Calculated properties

When rocksalt NaBr is calculated with PBE, the theoretical smallest valence-to-conduction band gap at the same k-point is 4.039 eV. Experimentally, it has a band gap of 7.1 eV.

When orthorhombic PtNiCu$_{2}$Al$_{4}$ (space group Pmmm) (-2% equibiaxial strain in (001)) is calculated with PBEsol, the cell volume per atom is 13 Å³ per atom.

We ran r²SCAN+D3(BJ) on W2Mo2SSe7 (space group Pm) (+4.5% biaxial strain in the (001) plane, other dimensions held) and found that its directional harmonic mean hole mass ⟨1/m$_{h}$*⟩⁻¹ is 0.729 m_e, its E(ε) − E(0) is 56.75 meV atom⁻¹ and its average of the two in-plane principal stresses (tension taken as positive) is 9.308 GPa.

We ran r²SCAN on tetragonal Ga$_{3}$AsSb$_{2}$ (space group I$\bar{4}$m2) and found that its formation enthalpy is -0.3 eV atom⁻¹.

We ran r²SCAN on monoclinic HfZrO$_{4}$ (space group Pc) (-1% equibiaxial strain in (100)) and found that its m$_{e}$* is 1.66 m_e.

When cubic Sn (space group Pm$\bar{3}$m) is calculated with PBE, the density of states within about 0.4 eV of the Fermi energy is 0.581 states/eV per atom and the maximum phonon frequency at Γ (simulation cell) is 110.5 cm⁻¹.

When pyrite-type PtSb$_{2}$ is calculated with PET-MAD-S 1.6 (machine-learned potential), the cell volume per atom is 23 Å³ per atom. When it is measured, the volume is 22.28 Å³/atom (diffraction).

We ran PBE0 on beta-Li$_{3}$Sb and found that its theoretical smallest valence-to-conduction band gap at the same k-point is 3.735 eV. In the lab, Li3Sb (Fm-3m) shows a smallest direct gap of 3.1 eV (film, optical).